Task: estimate the r2SCAN result for CuTaS2 (R3m, #160).
Answer: enthalpy of formation -0.9 eV atom⁻¹

Task: estimate the r2SCAN+rVV10 result for the (11-1) surface of KSb3S5 (P21/c, #14).
Answer: ionization potential (IP) 5.2 eV

Q: What does r2SCAN+rVV10 give for LiMoO3 (R3c, #161)?
A: The net spin moment is 0.0 μB per atom.

Q: What does r2SCAN give for Ru2B (P63/mmc, #194) (spin-orbit: if heavy)?
A: The logarithmic average phonon frequency ω_log in r2SCAN, including any spin-orbit correction is 28.7 meV and the λep⟨(ħω)²⟩ in r²SCAN, including any correction for spin–orbit coupling is 298 meV².

Task: estimate the r2SCAN+rVV10 result for cadmium diphosphide (Cmc21, #36) (temperature: 300).
Answer: lattice thermal conductivity along [001] at 300 K obtained by solving the BTE with r2SCAN force constants 4.73 W/mK
When CdP2 (P43212) is measured, the thermal conductivity is 15 W/(m K) (single crystal, 300 K).

Q: What does r2SCAN give for TmAcSc2O6 (Pmc21, #26)?
A: The shear modulus of elasticity is 84 GPa and the elastic modulus (E) is 216 GPa.

Q: What does B3LYP give for Hg3SnO2F6 (R-3m, #166)?
A: The cell volume per atom is 16 Å3/atom.

Q: What does PBEsol give for zirconium nitride (P-3m1, #164)?
A: The B0 is 266 GPa.
Measurements on ZrN (Fm-3m) find a bulk modulus of 248 GPa.

Task: estimate the r2SCAN+rVV10 result for LiGa2AlTe3 (P2/c, #13).
Answer: calculated Kane energy EP of the lowest direct interband transition 0.59 eV

Task: estimate the HSE06 result for Ba2CdTe3 (Pnma, #62).
Answer: calculated smallest valence-to-conduction band separation at the same k-point 2.16 eV

Task: estimate the r2SCAN result for the (231) surface of VMn2Co3Ge3 (Ima2).
Answer: specific surface energy 1.7 J/m^2

Task: estimate the r2SCAN result for Sc2O (I41/amd, #141).
Answer: mass per unit volume 3.77 g/cm3, energy above the lowest-energy combination of other phases 1 meV/atom and total DOS at the Fermi energy 0.51 per eV per atom